Computed values

* SnSi$_{5}$C$_{6}$ (P3m1), uniaxially strained by -2% along [0001]: GFN1-xTB (tight binding) volume 11 Å³ per atom
* Ti2NbN3 (P-3m1), +1.2% biaxial strain in the (0001) plane: SevenNet-0 (machine-learned potential) energy relative to the unstrained cell 2.654 meV/atom, mean in-plane stress, positive in tension 3.391 GPa
* K2SbNbO6 (Pmm2), -3% biaxial strain in the (100) plane, other dimensions held: PBEsol mean distance to the nearest neighbour 2.101 Å, shortest distance from Nb to its first shell of neighbours 1.924 Å, longest distance from Nb to its first shell of neighbours 1.990 Å
* AlInSc$_{2}$O$_{6}$ (P$\bar{6}$m2): TPSS hole mass (harmonic mean over directions) 1.288 m_e
* AgScCs$_{2}$Cl$_{6}$ (P4/mmm): PBE computed smallest direct gap 2.284 eV
* SnGeBi$_{4}$Se$_{4}$Te$_{4}$, 2D form: PBEsol (remark: doubtful) electron affinity 4.8 eV
* PbFeO2 (P4/mmm): PET-OMat-S (machine-learned potential) elastic constant C44 28.02 GPa
* cubic perovskite FeSrO$_{3}$: r2SCAN bulk modulus 157 GPa [expt.: bulk modulus = 146 GPa]